- As1 Ta3(1 0 0) surface (I4̄), 12.9 Å film: HSE06 (remark: doubtful: it includes the strain energy of another functional's geometry) surface energy σ 2.5 J/m2
- Au1 Sb1 Sn4 (C2/c): PBEsol unit-cell edge length a 6.015 Å, lattice constant b 17.37 Å, lattice constant c 5.876 Å, D_calc 8.585 g/cm³, average nearest-neighbor distance 2.845 Å, lattice parameter β (conventional cell) 90.03 °
- HfTe₂ (hafnium ditelluride) (P6₃mc), Ta_{Hf}, 1 in 8: r2SCAN (remark: doubtful) density of states within about 0.4 eV of the Fermi energy 0.263 states/eV per atom
- Mn1 Sn2 Te4(1 0 0) surface (C2/m), 13.5 Å film: MACE-MPA-0 (machine-learned potential) surface energy σ 0.2 J/m2
- Ba2ZrMnO6 (Fm-3m): DD-RSH-CAM (remark: not the ground state) theoretical electronic band gap 3.3 eV
- Al2 N1 P1 (P1): GW (G₀W₀@r²SCAN) theoretical electronic band gap 1.2 eV
- Br3 Cs2 I1 (Cm): CAM-B3LYP average volume per atom 53 Å^3/atom
- Al3 Ru4 Ti1 (I4/mmm), neutral Va_{Al} (site 2 of 2), 32-atom cell: HSE06 density of states within about 0.4 eV of the Fermi energy 0.565 states/eV per atom
- Cd2 Te7 Zn5 (P1), Hg_{Zn} (site 2 of 5), 1 in 10: HSE06 (remark: doubtful: it includes the strain energy of another functional's geometry) substitution energy E_sub 0.7 eV
- Al8 Co2 Pt1 Rh4 Ru1 (P2/m): PBEsol ΔE_f -0.9 eV atom⁻¹
- Heusler ScCu2Ga (Fm-3m), (110) surface, 10.8 Å film: HSE06 theoretical electronic band gap 0.0 eV
- LaYO2 (R-3m): PBEsol unit-cell edge length a 3.820 Å, lattice constant c 19.30 Å
- B1 chromium nitride: PET-OMat-S (machine-learned potential) (remark: not the ground state) ΔE_f -0.4 eV atom⁻¹; vs expt.: formation enthalpy = -29.8 kcal/mol, or -0.646 eV/atom (298 K)
- Hf1 Se10 Sn4 (P3̄m1): HSE06+D3 theoretical largest energy gap near the Fermi level 1.232 eV, theoretical occupied-unoccupied gap 1.232 eV
- Si4 Sr5(0 1 0) surface (C2/m), 7.2 Å film: HISS (remark: doubtful: it includes the strain energy of another functional's geometry) surface energy σ 0.9 J/m2
- CsCl-type CoGa, Ge_{Co}, 1 in 16: r²SCAN+rVV10 density of states within about 0.4 eV of the Fermi energy 0.409 states/eV per atom, spin polarisation of the electronic states near the Fermi level 7.43 %, total spin magnetic moment of the cell 9.473 μ_B, largest single-site spin moment (m_max) 0.894 μ_B
- Ga3 In2 P5 (C2), neutral Ga_{In}, 30-atom cell: r²SCAN+D4 theoretical largest energy gap near the Fermi level 1.757 eV, theoretical occupied-unoccupied gap 1.757 eV; vs expt.: Ga0.6In0.4P (alloy, F-43m): band gap = 1.85 eV (approximate, 30-35 nm film made by In ion implantation into GaP(111) and annealing)
- Ni1 Te4 Y5 (I4/m): HSE06 theoretical electronic band gap 0.0 eV
- MgNb₂O₆ (magnesium niobate) (P2₁/c): HSE06 theoretical largest energy gap near the Fermi level 4.487 eV, theoretical occupied-unoccupied gap 4.487 eV; vs expt.: MgNb2O6 (Pbcn): optical gap = 4.2 eV (single crystal, 15 K, optical absorption edge)
- sodalite-type Cd₄Al₆O₁₂Te, neutral Va_{Cd}, 46-atom cell: r²SCAN+rVV10 total spin magnetic moment of the cell 2 μ_B, largest single-site spin moment (m_max) 0.556 μ_B
- Ta2NbW3 (Cmmm), neutral Nb-on-W antisite (next to 2 Nb and 6 Ta), 36-atom cell, from the pure elements: PET-OMat-S (machine-learned potential) formation energy E_f 0.2 eV
- Au1 La1 Y1 Zn1(1 1 0) surface (P4mm), 7.7 Å film: HSE06 theoretical electronic band gap 0.0 eV
- Se6 Sn2 Te1 (C2/m), two-dimensional (2D) nanosheet, 1 layer: r²SCAN+D3(BJ) ionization potential 5.8 eV
- SrHfO3 (Cmcm): B3PW91 theoretical largest energy gap near the Fermi level 5.822 eV, theoretical occupied-unoccupied gap 5.822 eV; vs expt.: SrHfO3 (cubic perovskite, Pm-3m): band gap = 6.1 eV
- stannite copper zinc silicon sulfide, Cl_{S}, 1 in 16: HSE06 theoretical largest energy gap near the Fermi level 1.983 eV, theoretical occupied-unoccupied gap 0.000 eV; vs expt.: undoped Cu2ZnSiS4 (α, orthorhombic): band gap = 3.04 eV
- La4GeSb (P21/m): SevenNet-l3i5 (machine-learned potential) (remark: doubtful: it relaxed to a cell whose proportions differ from the given one's by over 8%) modulus of rigidity (Hill average) 12.74 GPa, aggregate Young's modulus Y (VRH) 34.82 GPa, ν_H 0.366, v_L (polycrystal) 3.069 km s⁻¹, shear sound speed (polycrystalline) 1.411 km s⁻¹, Θ_D (elastic) 148.4 K
- Ba1 H4 O4 P2 (Ccce): HSE06+D3(BJ) theoretical largest energy gap near the Fermi level 6.564 eV, theoretical occupied-unoccupied gap 6.564 eV
- Mg1 Pd4 Pt4 (I4/mmm): vdW-DF2 theoretical electronic band gap 0.0 eV
- Au2 Cu1 Sn3(1 0 0) surface (C2/m), 13.0 Å film: r2SCAN work function φ 4.6 eV
- ZrSSe (Pmn21), sheet, 2 layers: r²SCAN+D3(BJ) conduction band minimum below the vacuum level 5.2 eV
- Al4 As1 Sb3 (I4̄2m): MACE-MPA-0 (machine-learned potential) bulk modulus B 56 GPa
- Ca1 In2 Pd4(1 0 1) surface (I4/mcm), 11.6 Å film: PBEsol surface energy σ 1.3 J/m2